Calculated properties

crystal & symmetry & system & theory & remark & result & experimental value \\
\hline
TaWNb$_{2}$Si$_{4}$P$_{4}$ & I4mm & - & r²SCAN & - & density of states N(E) averaged over approximately E$_{F}$ ± 0.4 eV 0.215 states/eV per atom; Hill shear modulus 124.8 GPa; modulus of elasticity (Hill average) 306.3 GPa; elastic tensor component C$_{11}$ 375.9 GPa; elastic tensor component C$_{12}$ 63.39 GPa; elastic tensor component C$_{13}$ 98.00 GPa & - \\
La$_{2}$Pt$_{8}$NiPd & P$\bar{6}$m2 & - & HSE & - & density of states N(E) averaged over approximately E$_{F}$ ± 0.4 eV 0.554 states/eV per atom & - \\
SrCu2O3 & Pmmn & - & DFT-LDA & - & density of states N(E) averaged over approximately E$_{F}$ ± 0.4 eV 0.303 states/eV per atom & - \\
Ta$_{4}$Nb$_{7}$ & P$\bar{1}$ & external pressure of 6 GPa & SG4 & - & density of states N(E) averaged over approximately E$_{F}$ ± 0.4 eV 1.383 states/eV per atom & - \\
Ba2Ru2O7 & Fd-3m & - & r²SCAN & - & density of states N(E) averaged over approximately E$_{F}$ ± 0.4 eV 0.850 states/eV per atom & - \\
NpPd$_{3}$ & Pm$\bar{3}$m & - & r²SCAN & - & density of states N(E) averaged over approximately E$_{F}$ ± 0.4 eV 0.739 states/eV per atom; largest atomic spin magnetic moment 3.216 μ_B & ordered moment = 2 μB (for Np, neutron diffraction) \\
La$_{2}$Zn$_{17}$ & R$\bar{3}$m & - & LDA (VWN) & - & density of states N(E) averaged over approximately E$_{F}$ ± 0.4 eV 0.274 states/eV per atom & - \\
AgCu$_{2}$O$_{4}$ & Imma & biaxially strained by -1.5% in the (010) plane & AM05 & - & density of states N(E) averaged over approximately E$_{F}$ ± 0.4 eV 0.458 states/eV per atom & - \\
Zr$_{8}$Co$_{2}$N & C2/m & +2.4% axial strain in the [010] direction & r²SCAN & doubtful: the average over energy may be far from the value at the Fermi level itself, and can even change the other way & density of states N(E) averaged over approximately E$_{F}$ ± 0.4 eV 0.899 states/eV per atom & - \\
Nb5Si3 & I4/mcm & at 8 GPa & r2SCAN+D3(BJ)-ATM & - & density of states N(E) averaged over approximately E$_{F}$ ± 0.4 eV 0.378 states/eV per atom & - \\
CoNiGa$_{2}$ & P4/mmm & 33% unlike-species pairs, P4/mmm ordering & vdW-DF & - & density of states N(E) averaged over approximately E$_{F}$ ± 0.4 eV 0.501 states/eV per atom & - \\
CoCu$_{4}$Al$_{7}$ & Cmm2 & external pressure of 4 GPa & DFT-LDA & - & density of states N(E) averaged over approximately E$_{F}$ ± 0.4 eV 0.393 states/eV per atom & - \\